At the DFT-r2SCAN level, Pb1 Se1 Sn4 Te4 (space group I4/mmm) shows a lattice constant a of 4.479 Å, a lattice constant c of 31.68 Å, a density of 6.646 g/cm³, a mean distance to the nearest neighbour of 3.131 Å and a shortest distance between two atoms of 3.043 Å. According to DFT-PBEsol, In replacing Si (In_{Si}) in Cu2 Hg1 S2 Se2 Si1 (space group Fmm2) (1 in 4) has a calculated widest gap near the Fermi level of 0.233 eV and a calculated gap between filled and empty levels of 0.000 eV. At the DFT-PBEsol level, S replacing O (S_{O}) (next to 1 Nb and 2 Sc) in wolframite-type scandium niobate (space group P2/c) (1 in 16) shows a calculated widest gap near the Fermi level of 2.553 eV and a calculated gap between filled and empty levels of 2.553 eV. Measurements on undoped ScNbO4 (monoclinic wolframite-type, P2/c) find a band gap of 4.8 eV (powder, UV-vis diffuse reflectance). According to DFT-PBEsol, the (100) facet of Ag1 Pd8 (space group I4/mmm) (8.3 Å film) has a density of states within about 0.2 eV of the Fermi level of 1.952 states/eV per atom. At the TASK level, Cd1 Hg1 Se3 Te1 Zn2 (space group Cm) shows a mean electron mass of 0.12 m_e. At the r2SCAN+SOC level, Au substituting for Pd (next to 10 Pd and 2 V) in VPd8 (space group I4/mmm) (1 in 24) (remark: doubtful: it includes the strain energy of another functional's geometry) shows a substitution energy of 0.0 eV. At the rMS-RPBEl level, Pt3Ag5 (space group P4/mmm) shows a density of states within about 0.2 eV of the Fermi level of 0.745 states/eV per atom. At the DFT-PBEsol level, the (101) surface of AgAl4 (space group I4/mmm) (11.4 Å film) (remark: doubtful) shows a density of states within about 0.2 eV of the Fermi level of 0.440 states/eV per atom.